Simulation summary

PET-OMat-S (machine-learned potential) predicts that Y2Ni2GeSi in No. 187 has a bulk modulus B of 84 GPa.
optB88-vdW predicts that Pb6CdSe7 in I4/mmm (-0.5% biaxial strain in the (110) plane) has a calculated band gap of 0.52 eV.
r2SCAN+SOC gives TaMoSSe3 in No. 156 a calculated band gap of 0.00 eV.
DFT (PBEsol) gives RbCa2TaO5 in No. 71 (remark: doubtful) a harmonic average of the effective mass of holes over crystal directions of 1.983 mₑ.
r2SCAN+rVV10 predicts that Ca2Na2SeTeF2 in P4mm has an electron band mass of 0.35 mₑ.
r2SCAN meta-GGA predicts that La3YSc2Se3S3 in No. 8 (same cell size and shape as La3YLu2Se3S3) has a D(E) averaged from about 0.4 eV below to about 0.4 eV above E_F of 0.489 states/eV per atom.
HSE06 hybrid DFT gives SnGe5 in P3m1 (at 6 GPa) a volume per atom of 23.0 Å³/atom.
r2SCAN meta-GGA predicts that Ti4ZnC2Sb in No. 187 has a D(E) averaged from about 0.2 eV below to about 0.2 eV above E_F of 0.481 states/eV per atom.
DFT (PBEsol) gives In2Ga2Sb3As in No. 156 (ε_biax = -3% in the (0001) plane) a calculated band gap of 0.00 eV.
DFT-LDA gives La2SeF2Cl2 in No. 166 (uniaxial [1-100] strain of +2.4%, laterally clamped) a strain-induced change in total energy of 5.379 meV atom⁻¹ and a uniaxial stress σ (positive in tension) of 3.252 GPa.
optB88-vdW predicts that Ti2TaMoC4 in No. 10 has a ΔH_f of -0.72 eV per atom.
HSE06 hybrid DFT gives Cu2Al2Te3S in No. 5 a volume per atom of 25.1 Å³/atom.
HSE12s+SOC predicts that HfPdCuGe2 in No. 119 has a D(E) averaged from about 0.2 eV below to about 0.2 eV above E_F of 0.199 states/eV per atom.
r2SCAN meta-GGA predicts that CsSnSb in No. 160 has a volume per atom of 42.1 Å³/atom.
SevenNet-l3i5 (machine-learned potential) gives LaAuO2 in R-3m a volume per atom of 19.8 Å³/atom.
PET-MAD-S 1.6+D3(BJ) (machine-learned potential) predicts that KGeP in No. 156 has a lowest zone-centre optic mode frequency (negative when imaginary) of 112.9 1/cm, an isotropic average of the lattice thermal conductivity tensor at 300 K of 8.845 W/mK, a 300 K lattice thermal conductivity (LTC) transverse to the c axis of 9.866 W/mK, a lattice thermal conductivity parallel to c (300 K) of 6.804 W/mK and a direction-averaged lattice contribution to the thermal conductivity at 300 K with every element isotopically pure of 9.319 W/mK.
MACE-MPA-0 (machine-learned potential) gives Na2HfTeO6 in No. 148 a volume per atom of 12.3 Å³/atom.
r2SCAN meta-GGA gives CdIn2SiO6 in No. 148 a length of lattice vector a of 5.452 angstrom, a cell length c of 13.32 angstrom, a crystallographic density D_x of 6.775 g/cm³ and a mean NN distance of 1.914 angstrom.
DFT (PBEsol) gives RhCoAl2 in Fm-3m (remark: without LO-TO splitting) a top zone-centre optical mode of 351 1/cm.
SCAN gives Ga2AlP2Sb in No. 119 an electron band mass of 0.12 mₑ.
SevenNet-l3i5 (machine-learned potential) gives Ni2CuIn4 in No. 139 a ΔH_f of -0.05 eV per atom.
HSE06+BSE predicts that BaSnV2O8 in P-3m1 has a ground-state direct-exciton binding energy of 1.766 eV, an energy of the first bright exciton of 3.840 eV and an index of refraction at 589 nm (excitons included) of 1.931.
r2SCAN meta-GGA gives Fe2NiSi in No. 44 a volume per atom of 11.1 Å³/atom.
HSE06 hybrid DFT gives TiCu3Al2 in No. 123 a bulk modulus B of 126 GPa.
DFT (PBEsol) predicts that tantalum phosphide in No. 109 has a volume per atom of 15.4 Å³/atom.
PET-OMat-S (machine-learned potential) gives VW in No. 227 (+1.5% (111) biaxial strain, out-of-plane dimension fixed) (remark: without LO-TO splitting) a top zone-centre optical mode of 267 1/cm.
PET-OMAD-S (machine-learned potential) gives In5AlP6 in No. 156 (remark: without LO-TO splitting) a top zone-centre optical mode of 419 1/cm.
In the lab, ZrGeO4 (I41/a) shows a volume of 10.41 Å³/atom (diffraction). vdW-DF-cx predicts that zirconium germanate in No. 65 has a volume per atom of 11.4 Å³/atom.
When BaSnO3 (Pm-3m) is measured, the band gap is 3.0 eV. DFT (PBEsol) gives barium tin oxide in No. 148 a calculated band gap of 2.84 eV.
In the lab, InVO4 (Cmcm) shows a volume of 13.53 Å³/atom (diffraction). optB86b-vdW gives indium vanadate in No. 88 a volume per atom of 11.1 Å³/atom.
DFT (PBEsol) predicts that BeZn3Te4 in No. 215 (ε_biax = -0.75% in the (111) plane) has a lowest zone-centre optic mode frequency (negative when imaginary) of 58.11 1/cm, a mean electronic dielectric constant ε_∞ of 8.597, an orientationally averaged refractive index in the long-wavelength limit of 2.932 and a signed birefringence (n_ε − n_ω) of 0.015.
Measurements on unstrained BaMnGe (P4/nmm) find an ordered moment of 3.7 μB (powder, for Mn, neutron diffraction). r2SCAN+rVV10 predicts that BaMnGe in No. 129 (ε_biax = -2% in the (100) plane) has a D(E) averaged from about 0.2 eV below to about 0.2 eV above E_F of 0.575 states/eV per atom, a spin polarization around the Fermi energy of -1.83 %, a maximum site-projected spin moment of 4.088 μ_B, a strain-induced change in total energy of 4.340 meV atom⁻¹ and a mean in-plane stress (negative in compression) of -1.157 GPa.